Simulation summary

tetragonal Yb$_{2}$InGe$_{2}$ (space group P4/mbm) | a learned potential, Reuss's bound at 300 K, on a structure that the potential relaxed and DFT didn't | Reuss-averaged bulk modulus B$_{R}$ at 300 K (ML potential) 46.4 GPa
orthorhombic BaPb$_{2}$F$_{6}$ (space group Immm), start: r²SCAN | G₀W₀@r2SCAN | lowest direct QP gap from one-shot GW starting from r2SCAN 7.57 eV | difference between the direct and fundamental band gaps (G0W0 from r2SCAN) 0.41 eV
Y2SbTe5 (space group Amm2) | PBEsol | density ρ 6.73 g cm⁻³ | density of states at the Fermi energy 0.39 per eV per atom
orthorhombic LiMo$_{3}$Se$_{3}$ (lithium molybdenum selenide) (space group Imma) | r2SCAN+rVV10 | volume 20.4 Å³ per atom
cubic HfRu$_{3}$C (space group Pm-3m) | r²SCAN | line resistivity at 8 nm linewidth and 300 K (square cross-section, r2SCAN) 38.5 micro-ohm cm
CaMnPH (space group P4/nmm) | HSE06 | computed direct gap E$_{g}$^dir 1.59 eV
tetragonal BaPbCl$_{4}$ (space group I4$_{1}$/amd) | an optimally tuned hybrid with spin-orbit coupling | computed E$_{g}$ 5.72 eV
monoclinic Ta$_{2}$Se$_{3}$ (space group P2$_{1}$/m) | r²SCAN | net magnetization 0.00 μB per atom
trigonal TlTe$_{2}$ (space group P-3m1) | r2SCAN+rVV10, for the best-conducting or the mean polarisation | energy of the first plasmon for the polarisation of highest conductivity or averaged over polarisations 14.64 eV
hexagonal Rh$_{3}$PbSn$_{2}$ (space group P-62m) | r²SCAN | resistivity ρ at 300 K 8.3 micro-ohm cm
β-platinic oxide | HSE06 | computed E$_{g}$ 1.81 eV [measured: PtO2 (P-3m1): band gap 1.8 eV (nanostructure, quoted from Jin et al.)]
rhombohedral AgSn$_{6}$As$_{2}$P (space group R-3m) | r2SCAN+rVV10 | density ρ 6.82 g cm⁻³ | decomposition energy ΔE$_{d}$ (compound minus competing phases) 91 meV per atom | atomisation energy per atom 3.30 eV atom⁻¹ | density of states at the Fermi energy 0.45 per eV per atom